DFT results

Formula  Space group  Theory  Shear modulus [GPa]  Young's modulus (Y) [GPa]  measured
LaAuO$_3$  C2/m, No. 12  r2SCAN  47  125  -
lead diselenide (PbSe$_2$)  I4/mcm, No. 140  r2SCAN  21  54  -
Ba$_3$Ni$_6$V$_2$O$_8$(AsO$_4$)$_4$  P1, No. 1  r²SCAN+U+rVV10  49  121  -
TlAsO$_3$  R$\bar{3}$, No. 148  r²SCAN+rVV10  32  77  -
Y$_3$Cu$_2$Ga  P$\bar{3}$m1, No. 164  r²SCAN+rVV10  37  95  -
BaAg6Sn2  P4/mmm  r²SCAN+rVV10  27  71  -
Ti$_4$TaC$_5$  I4/m, No. 87  r2SCAN  212  507  -
FeNi$_8$  I4/mmm, No. 139  r2SCAN  108  279  -
Fe$_5$Ni$_6$Ge  Immm, No. 71  r2SCAN  79  208  -
Ti2Ni3Si  P63/mmc  r2SCAN  108  275  -
Fe4Pd  Fmmm  r2SCAN  50  137  -
trirutile-type nickel antimonate  -  r2SCAN  102  263  -
SnGeTe$_3$  P2$_1$/c, No. 14  r2SCAN  11  26  -
TbMgGa  P-62m  r²SCAN+rVV10  54  127  -
rhombohedral bismuth(III) telluride  R$\bar{3}$m, No. 166  r²SCAN+D4  17  42  shear modulus 18 GPa (polycrystal, 300 K, resonant ultrasound), Young's modulus 47 GPa (polycrystal, 300 K, resonant ultrasound)
NdSc3Hf4O14  R-3m  r2SCAN  95  243  -
ZrRh$_{36}$Sn$_{23}$  R3, No. 146  r2SCAN  48  132  -
Ag$_2$CdSiTe$_4$  I$\bar{4}$, No. 82  r²SCAN+rVV10  14  38  -
LaSc$_3$Te$_6$  P2$_1$/c, No. 14  r²SCAN+rVV10  25  63  -
CsYGeS$_4$  P2$_1$, No. 4  r2SCAN  14  36  -
selenospinel CuRh$_2$Se$_4$  -  r2SCAN  25  70  -
B3 calcium telluride  -  r²SCAN+rVV10  3.6  10.3  -
MgSbF5  P21/c  r²SCAN+rVV10  30  75  -
potassium chlorate(VII) (KClO$_4$)  Pnma, No. 62  r²SCAN+rVV10  12  30  -
Li$_3$Ga$_7$  R$\bar{3}$m, No. 166  r²SCAN+rVV10  13  37  -
KAg$_2$In$_3$  P6/mmm, No. 191  r2SCAN  22  56  -
Ca$_2$VN$_3$  C2/c, No. 15  r2SCAN  55  141  -
hexagonal perovskite Ba$_5$Ta$_4$O$_{15}$  -  r²SCAN+rVV10  72  183  -
Y$_3$P$_2$S  Immm, No. 71  r2SCAN  66  159  -
ordered Hg$_{0.5}$Zn$_{0.5}$S  R3m, No. 160  r2SCAN  22  59  -
HfZr5N3  C2/m  r2SCAN  93  236  -
ilmenite-type manganese metagermanate  R$\bar{3}$, No. 148  r2SCAN  65  174  -